Formula, Symmetry, Method, Calculated Eg [eV], observed
PtCaSi3, I4mm, r2SCAN meta-GGA, 0.00, "band gap = 0 eV (a metal, no gap)"
ZnSr2O3, C2/c, HSE06 hybrid DFT, 4.16, -